crystal	symmetry	case	functional	remark	result	experimental value
HfTe2	P63mc	-	LDA (VWN)	-	density of states within about 0.2 eV of the Fermi level 0.292 states/eV per atom	-
Cd2ZnTe3	Cmc21, No. 36	-	GGA-PBEsol	-	formation energy -0.4 eV/atom	-
tetragonal KN3	-	-2% uniaxial strain along [100]	MS1	-	volume 17 Å³/atom	unstrained KN3 (I4/mcm): volume 16.62 Å³/atom (diffraction)
Au2InSn	I-4m2, No. 119	-	TM	-	density of states within about 0.2 eV of the Fermi level 0.361 states/eV per atom; mean Fermi velocity 10.37 10⁵ m/s	-
TaSi5C6	P3m1	-	GGA-PBEsol	-	lowest optical phonon at the zone centre (negative if imaginary) 32.93 cm⁻¹	-
PdGa2	I4/mcm	-	PET-MAD-S 1.6 (machine-learned potential)	-	shear modulus (Hill average) 25.38 GPa; Young's modulus (Hill average) 70.37 GPa; elastic constant C11 130.7 GPa; elastic constant C12 106.1 GPa; elastic constant C13 76.20 GPa; elastic constant C33 150.4 GPa	-
BaAl2Te4	I422, No. 97	-	r²SCAN	-	elastic constant C33 62.77 GPa; elastic constant C44 17.97 GPa; Poisson's ratio (Hill average) 0.241; longitudinal speed of sound in a polycrystal 3.112 km/s; transverse speed of sound in a polycrystal 1.817 km/s; elastic Debye temperature 181.6 K	-
ordered Rb0.5K1.5N2F	Cm, No. 8	at 15 GPa	PET-MAD-S 1.6 (machine-learned potential)	doubtful: it relaxed to a cell whose proportions differ from the given one's by over 8%	lowest optical phonon at the zone centre (negative if imaginary) 85.14 cm⁻¹	-
AgCdInSe3	Cm, No. 8	-	evGW0@r2SCAN	-	calculated smallest direct gap 0.497 eV	-
cinnabar (HgS)	P3221, No. 154	-	HSE06+D3	-	calculated smallest direct gap 2.615 eV	band gap 2.0 eV (red form)
GdYIr3Ga	R3m, No. 160	at 12 GPa	GGA-PBEsol	-	lattice constant a 5.402 Å; lattice constant c 11.79 Å; density 14.92 g/cm³; mean distance to the nearest neighbour 2.642 Å; shortest distance from Y to its first shell of neighbours 2.913 Å; longest distance from Y to its first shell of neighbours 3.270 Å	-
Ba4AgZn	P4/mmm	-	r²SCAN	-	lattice constant a 4.148 Å; lattice constant c 15.34 Å; density 4.544 g/cm³; mean distance to the nearest neighbour 3.508 Å	-
ordered Sc0.25In0.5Al0.25N	Amm2, No. 38	-	PET-OMat-S (machine-learned potential)	-	formation energy -0.7 eV/atom	-
ordered Sc0.5In0.5N	R-3m, No. 166	-	DD-r2SCANH	-	calculated smallest direct gap 2.673 eV	-
rhombohedral Sb	-	+1% biaxial strain in the (11-20) plane, other dimensions held	SevenNet-l3i5 (machine-learned potential)	-	lowest optical phonon at the zone centre (negative if imaginary) 93.92 cm⁻¹	-
ordered Ba0.5Ca0.5F	R-3m, No. 166	-0.8% uniaxial strain along [11-20]	r²SCAN	without LO-TO splitting	highest zone-center phonon frequency 311 cm-1	-
LaAlOTe2	Pca21, No. 29	-	GW (G0W0@PBE)	-	calculated band gap 1.3 eV	-
Rb2NaZrOF5	I4mm, No. 107	-	r²SCAN	without LO-TO splitting	highest zone-center phonon frequency 784 cm-1	-
Yb2BiTe	R-3m, No. 166	-	GGA-PBEsol	doubtful	lattice constant a 4.331 Å; lattice constant c 22.24 Å; mean distance from the Yb site to its 6 nearest neighbours 3.112 Å	-
CsLiSnBr4Cl2	C2, No. 5	-	HSE	-	calculated band gap 3.3 eV	-
Li2AuBr	Fm-3m, No. 225	-	vdW-DF-cx	-	lowest optical phonon at the zone centre (negative if imaginary) 77.80 cm⁻¹	-
PbSn3Te4	Cmmm, No. 65	-	PET-OMat-S (machine-learned potential)	-	bulk modulus 38 GPa	-
MgHg2O3	P3m1	-	PET-OMAD-S (machine-learned potential)	without LO-TO splitting	highest zone-center phonon frequency 579 cm-1	-
SrAgCuSi2	F222, No. 22	-	r²SCAN	-	lattice constant c 10.21 Å; density 5.576 g/cm³; mean distance to the nearest neighbour 2.617 Å; mean distance from Sr to its 16 nearest neighbours 3.295 Å	-
ordered GaP0.8As0.2	R3m, No. 160	-	GGA-PBEsol	doubtful	static dielectric constant 13	-
LaHfCu2	P4/mmm, No. 123	-	HSE	-	formation energy -0.1 eV/atom	-
PtIrGe2	Pmc21, No. 26	-	HSE	-	density of states within about 0.2 eV of the Fermi level 0.113 states/eV per atom	-
Mn	R-3m, No. 166	+1% biaxial strain in the (0001) plane	r²SCAN	-	lowest optical phonon at the zone centre (negative if imaginary) 103.7 cm⁻¹	-
ZnCd4S2Se3	R3m	-	PET-OMAD-S (machine-learned potential)	-	lowest optical phonon at the zone centre (negative if imaginary) 25.13 cm⁻¹	-
Ti2VBi	P4/mmm, No. 123	-	PET-OMat-S (machine-learned potential)	-	bulk modulus 107 GPa	-
GaAs	P42/mnm, No. 136	+1.2% biaxial strain in the (001) plane	HSE	-	volume 25 Å³/atom	unstrained GaAs (F-43m): volume 22.59 Å³/atom (diffraction)
zinc-blende GaN	-	-1.5% uniaxial strain along [111]	GGA-PBEsol	-	energy relative to the unstrained cell 3.160 meV/atom; uniaxial stress, positive in tension -5.418 GPa	-